DFT results

We ran WC on Au2ZnCl4 (I-42m, #121) and found that its calculated lowest direct bandgap is 0.937 eV. We ran M06-SX on Be2CdZn2S5 (R3m, #160) and found that its calculated lowest direct bandgap is 3.411 eV. When RbLiTeCl6 (P312, #149) is calculated with r2SCAN, the calculated lowest direct bandgap is 3.381 eV. We ran vdW-DF-cx on Al4N3P (Pm, #6) (+3% equibiaxial strain in (001), other strain components zero) and found that its calculated lowest direct bandgap is 0.525 eV. When GaB2P3 (P3m1) (-0.8% biaxial strain in the (0001) plane) is calculated with r2SCANh, the calculated lowest direct bandgap is 2.163 eV, the strain energy is 1.884 meV atom⁻¹ and the average in-plane stress (tensile positive) is -2.566 GPa. We ran HSE06 on SrZrO2S (P4mm, #99) and found that its calculated lowest direct bandgap is 4.669 eV. When Mg2Cd3S5 (R-3m, #166) is calculated with GW (G0W0 from r2SCAN), the calculated lowest direct bandgap is 2.186 eV. We ran DSH on scandium niobate (C2/m, #12) and found that its calculated lowest direct bandgap is 6.763 eV. In experiments on ScNbO4 (monoclinic wolframite-type, P2/c), the band gap is 4.8 eV (powder, UV-vis diffuse reflectance). We ran HSE06 on CdHgSe2 (I-42d) and found that its calculated lowest direct bandgap is 0.646 eV. When CsKAuP (Ama2, #40) is calculated with r2SCAN+D3(BJ), the calculated lowest direct bandgap is 1.337 eV. We ran PBEsol0 on K4STe (R-3m, #166) and found that its calculated lowest direct bandgap is 3.458 eV. When YHAt2 (P63/mmc, #194) is calculated with optB86b-vdW, the calculated lowest direct bandgap is 2.730 eV. We ran QSGW on ZnHfN2 (I-42d, #122) (+0.8% biaxial strain parallel to (001)) and found that its calculated lowest direct bandgap is 4.378 eV. We ran r2SCAN+D3(BJ) on fluorite calcium fluoride (relaxed from the fluorite structure) and found that its calculated lowest direct bandgap is 8.183 eV. In the lab, it shows a smallest direct gap of 12.1 eV (far-UV reflectance). When K2NaP (F-43m, #216) is calculated with HSE06, the calculated lowest direct bandgap is 1.660 eV. We ran r2SCAN+D4 on pyroxene-type BiGaO3 (uniaxially strained by -1.2% along [001]) and found that its calculated lowest direct bandgap is 2.502 eV. We ran TASK on rubidium tantalate (R-3, #148) (constrained to the KTaO3 lattice) and found that its calculated lowest direct bandgap is 5.720 eV. We ran r2SCAN on GaAlN2 (R-3m, #166) (uniaxially strained by +0.75% along [0001]) and found that its calculated lowest direct bandgap is 3.114 eV. We ran HSE06 on In5P2As3 (Cm) (at 3 GPa) and found that its calculated lowest direct bandgap is 1.019 eV. In experiments on In5P2As3 (alloy, F-43m), the band gap is 0.79 eV (film, 77 K, photoluminescence). When MgCdTe2 (P-4m2, #115) (+2.4% biaxial strain parallel to (001)) is calculated with r2SCANh, the calculated lowest direct bandgap is 2.354 eV, the strain energy is 4.503 meV atom⁻¹ and the average in-plane stress (tensile positive) is 0.889 GPa. When Na2LiBi (P63/mmc, #194) (constrained to the Na2LiSb lattice) is calculated with HSEsol, the calculated lowest direct bandgap is 0.602 eV. When Sr2CaO3 (P-3m1, #164) is calculated with GW (G0W0 from HSE06), the calculated lowest direct bandgap is 5.954 eV. When Mg2STe (P3m1) is calculated with r2SCAN0, the calculated lowest direct bandgap is 3.356 eV. We ran r2SCAN on Cs2SrMgBr6 (Fm-3m) and found that its calculated lowest direct bandgap is 4.870 eV. We ran WC on K2MgCdP2 (P-4m2, #115) and found that its calculated lowest direct bandgap is 1.008 eV. We ran HSE06 on CsLaHgBr6 (P312, #149) (at 1 GPa) and found that its calculated lowest direct bandgap is 3.203 eV. We ran B3LYP+SOC on Ba3Al2MoO9 (P-3m1, #164) (at 2 GPa) and found that its calculated lowest direct bandgap is 3.594 eV. We ran r2SCAN+D4 on Cd2HgSe3 (Imm2, #44) and found that its calculated lowest direct bandgap is 0.427 eV. When InAl4SbAs4 (Imm2, #44) (+1% biaxial strain parallel to (001)) is calculated with sX-LDA, the calculated lowest direct bandgap is 1.227 eV. We ran GFN1-xTB (tight binding) on anatase titanium dioxide (+1.6% uniaxial deformation along [001], cell otherwise fixed) and found that its calculated lowest direct bandgap is 1.788 eV. In experiments on unstrained TiO2 (anatase, I41/amd), the smallest direct gap is 3.5 eV. We ran HSEsol on KH2N (P21/m, #11) and found that its calculated lowest direct bandgap is 3.468 eV. We ran HSE06 on InGa2Al2Sb5 (Cm) and found that its calculated lowest direct bandgap is 1.089 eV.